TiVSiGe (Pm, monoclinic), (010) biaxial strain ε$_∥$ = -0.8%, ordered-cell indexing / GGA-PBEsol / lattice parameter a: 2.778 Å / unit-cell parameter b: 3.699 Å / cell parameter along the c axis: 5.601 Å
zinc-blende gallium phosphide(110) surface, film 3.8 angstroms in thickness / GGA-PBEsol / VBM depth below vacuum: 5.6 eV; vs expt.: ionisation energy 6.01 eV ((110) face)
KSbS$_2$(001) surface (C2/c, monoclinic), film 11.7 angstroms in thickness / LAK (remark: doubtful: it includes the strain energy of another functional's geometry) / surface energy σ: 0.2 J/m2
NiCuAl2 (P4/mmm), (110) surface, 8.2 Å film / r²SCAN / DOS within ~0.2 eV of E$_F$: 0.390 states/eV per atom
ScSbTe3 (P2/m), sheet, 1 layer / PBE+D3(BJ) / harmonic mean of the directional hole effective masses: 0.359 m0
bismuth oxytelluride, (101)-cut slab, ≈8-Å-thick layer, indices in the ordered crystal's lattice basis / GGA-PBEsol / computed band gap: 1.0 eV
WGeSi (I4mm), (100) surface, 8.1 Å film / GGA-PBE / surface energy σ: 2.2 J/m2
tetragonal thallium indium diselenide(101) surface, film 5.2 angstroms in thickness / GGA-PBEsol / nearest-neighbor distance averaged over all atoms: 2.755 Å / distance between the top and bottom atomic planes of the slab: 4.183 Å / shortest interatomic contact: 2.601 Å
W$_3$TiSi$_2$C$_6$ (P31m, trigonal) / r²SCAN (remark: doubtful: the cell and its end members may not have kept one structure) / ΔE$_{mix}$ vs. P3m1 WSiC$_2$ and P3m1 WTiC$_2$: 215.5 meV atom⁻¹
ScAlN2 (P3m1), Se substituting for N (site 2 of 6), 1 in 18 / r²SCAN / energy of substitution: 3.9 eV
AgCu2Sn (P21/m) / optB88-vdW / DOS within ~0.4 eV of E$_F$: 0.246 states/eV per atom
Pt2Mo-type VNi$_2$(010) surface (Immm, orthorhombic), film 8.8 angstroms in thickness / optB86b-vdW (remark: doubtful: it includes the strain energy of another functional's geometry) / surface energy σ: 3.2 J/m2
strontium stannate (Imma, orthorhombic) / MACE-MPA-0+D3(BJ) (machine-learned potential) / volume: 13 Å³ per atom; vs expt.: SrSnO3 (Pnma): volume 13.07 Å³/atom (diffraction)
Ga8Se5S3, sheet / r²SCAN / electron effective mass: 0.27 m0
TiTaGe2Si2 (F222), (110) surface, 4.2 Å film / GGA-PBEsol / nearest-neighbor distance averaged over all atoms: 2.555 Å / distance between the top and bottom atomic planes of the slab: 3.044 Å / shortest interatomic contact: 2.505 Å
AuCuSn2 (Pnnm), (010) surface, 14.6 Å film / GGA-PBEsol / WF: 4.4 eV
HfTiO4 (C2/m), (100) surface, 15.1 Å film / RPBE / CBM depth below vacuum: 3.4 eV
K$_2$TaNbO$_6$ (P4/mmm, tetragonal), Cl at the O position (Cl$_\text{O}$) (next to 2 Ta), dopant: Cl, 8.33% / GGA-PBEsol / cell parameter along the c axis: 7.952 Å / avg. dopant–NN distance (2 neighbors): 2.375 Å / relative change in volume per atom: 6.179 %
tetragonal tungsten disilicide(001) surface, film 3.9 angstroms in thickness / GGA-PBE (remark: doubtful: it includes the strain energy of another functional's geometry) / surface energy σ: 2.4 J/m2
AgCuS (Cmcm) / SevenNet-l3i5 (machine-learned potential) / volume: 19 Å³ per atom; vs expt.: volume 18.00 Å³/atom (diffraction)
ordered AlSb$_{0.75}$P$_{0.25}$ (P-43m, cubic) / r²SCAN / electron effective mass: 0.21 m0
TaMoN(100) surface (P4/nmm, tetragonal), film 4.6 angstroms in thickness / GGA-PBE / surface energy σ: 3.1 J/m2
In$_2$GaAsSb$_2$ (Pm, monoclinic), neutral In antisite on the As site (In$_\text{As}$) (next to 2 Ga and 2 In), calculated in a cell of 24 atoms / GGA-PBEsol (remark: doubtful) / total spin magnetic moment of the cell: 0.202 μB / largest single-site spin moment (m$_{max}$): 0.045 μB
cubic silver(I) oxide, N at the O position (N$_\text{O}$), 1/8 substitution / GGA-PBE / computed energy separation between the highest filled and lowest empty states: 0.000 eV